Formula, Symmetry, System, Functional, Remark, Result, measured
ZnO2, "Pa-3, no. 205", uniaxial strain ∥ [111]: -1.5%, RS-DDH, "doubtful: the k-points may have missed a band edge, or a crossing of bands", calculated band gap 5.19 eV, "ZnO2 (Pa-3): band gap 4.6 eV (nanostructure, optical absorption)"
MgCd2Hg2Se5, "Imm2, no. 44", -, hybrid DFT (HSE06), -, density 6.058 g/cm³; mean distance to the nearest neighbour 2.640 Å, -
FeNi8Au2, C2/m, -, MACE-MPA-0 (machine-learned potential), -, shear modulus (Hill average) 67.41 GPa; Young's modulus (Hill average) 179.7 GPa; Poisson's ratio (Hill average) 0.333; longitudinal speed of sound in a polycrystal 4.893 km/s; transverse speed of sound in a polycrystal 2.449 km/s; elastic Debye temperature 353.9 K, -
Fe7Mn3PdNi3, P4mm, -, DFT (r2SCAN), doubtful; without LO-TO splitting, highest zone-center phonon frequency 303 cm⁻¹, -
HfPo, "Fm-3m, no. 225", -, DFT-PBEsol, without LO-TO splitting, highest zone-center phonon frequency 114 cm⁻¹, -
Ag3TeSe4, "Pm-3m, no. 221", "C2/m configuration, 50% heteroatomic pairs", DFT (r2SCAN), -, calculated band gap 0.00 eV, -
RbNbS3, "Amm2, no. 38", using the KNbS3 cell parameters, hybrid DFT (HSE06), -, calculated smallest direct gap 1.615 eV, -
ScAuSn5, "P4/mmm, no. 123", -, r²SCAN+SOC, doubtful, density of states within about 0.2 eV of the Fermi level 0.482 states/eV per atom, -
Mg2PdAl, "P4/mmm, no. 123", -, OFR2, -, volume 16.6 Å³ per atom, -
Ge3Si6C, R3m, -1% biaxial strain in the (0001) plane, HLE17, -, calculated band gap 0.00 eV, -
Sr2PtPd3Ga4, "P-4m2, no. 115", -, DFT (r2SCAN), -, density of states within about 0.2 eV of the Fermi level 0.553 states/eV per atom, -
MgZnSSe, Pm, -0.8% biaxial strain in the (001) plane, N12, -, calculated smallest direct gap 2.179 eV, -